According to BEEF-vdW, the (11-20) Zr2TiN surface [P63/mmc, hexagonal] (film thickness 7.9 Å) has a calculated band gap of 0.0 eV.
At the r²SCAN level, Al2GaN3 [Immm, orthorhombic] shows a calculated band gap of 3.4 eV. Experimentally, Al2GaN3 (alloy, P63mc) has a band gap of 4.87 eV (film, optical transmittance and reflectance).
At the DD-RSH-CAM level, LiTaNb2O8 [P-1, triclinic] shows a calculated band gap of 5.9 eV.
According to HSE, Sr2Zn6In [P-3m1, trigonal] has a calculated band gap of 0.0 eV.